DFT results

compound  space group  system  method  V/N [A^3/atom]  experiment
Ruddlesden-Popper distrontium stannate  I4/mmm  +2.4% biaxial strain in the (100) plane  rigid-ion Morse (force field)  16  -
Pb2HfNbO6  P4/mmm  -  CHGNet 0.3.0 (machine-learned potential)  14  -
CSi$_{9}$  I$\bar{4}$m2  -  DFT (PBEsol)  18  -
dititanium carbide  Fd$\bar{3}$m  +1.5% biaxial strain in the (001) plane  DFT (PBE)  14  -
B4 magnesium selenide  -  -  MACE-MPA-0+D3(BJ) (machine-learned potential)  26  -
FeB-type YNi  -  +0.8% biaxial strain in the (001) plane  MACE-MPA-0 (machine-learned potential)  20  unstrained YNi (Pnma): volume = 20.34 Å³/atom (diffraction)
ScBN$_{2}$  P$\bar{6}$m2  -  vdW-DF-cx  13  -
MnNiAl  P6$_{3}$/mmc  -  DFT (PBE)  13  -
RuCo$_{2}$NiSi$_{8}$  Cmmm  -1% biaxial strain in the (001) plane  PET-OMat-S (machine-learned potential)  13  -
Mg$_{2}$Hg$_{3}$Zn$_{3}$S$_{8}$  P3m1  +1% biaxial strain in the (0001) plane  DFT (PBE)  24  -
CuFeSeTe  Pmm2  +0.8% biaxial strain in the (001) plane  rev-vdW-DF2  22  -
CoCrGe$_{2}$  P2$_{1}$  -  DFT (PBE)  13  -
ScNbO4  Pmc21  -  DFT (PBE)  11  -
MoAsI  R3m  +2% uniaxial strain along [1-100]  PBE+D3(BJ)  21  -
CuIn$_{2}$Se$_{3}$Br  P1  -  MACE-MPA-0 (machine-learned potential)  29  -
Al$_{4}$HfTiC$_{5}$  R3m  -  DFT (PBEsol)  11  -